First-principles data

cubic ZrOS(001) surface (5.6 Å thin film) was studied in HSE06@PBE, where its calculated minimum direct band gap equals 3.713 eV.
Measurements on MgZnO2 (alloy, P63mc) find a band gap of 4.5 eV (film). Within DFT (LDA), MgZnO2(010) surface in Pmc21, orthorhombic (11.2 Å thin film) is found to have a calculated minimum direct band gap of 1.884 eV.
Within DFT (LDA), AlBN2 in P3m1, trigonal is found to have a calculated minimum direct band gap of 5.236 eV.
As measured, Al2O3 (R-3c) has a band gap of 9.0 eV. Within WC, theta-Al2O3 in C2/m is found to have a calculated minimum direct band gap of 4.674 eV.
scheelite ZrGeO4(001) surface (10.5 Å thin film) was studied in DFT (PBEsol), where its calculated minimum direct band gap equals 3.826 eV.
A sheet of InGaTe2 in Pm (1 layer) was studied in hybrid DFT (HSE06), where its calculated minimum direct band gap equals 2.268 eV.
Measurements on bulk SrCl2 (Fm-3m) find a band gap of 7.5 eV. fluorite-type SrCl2(111) surface (8.0 Å thin film) was studied in DFT (PBE), where its calculated minimum direct band gap equals 5.288 eV.
A slab cut parallel to the (110) plane of InAs (ca. 9 Å thick, outermost arsenic exchanged for phosphorus) was studied in HSE03, where its calculated minimum direct band gap equals 1.423 eV.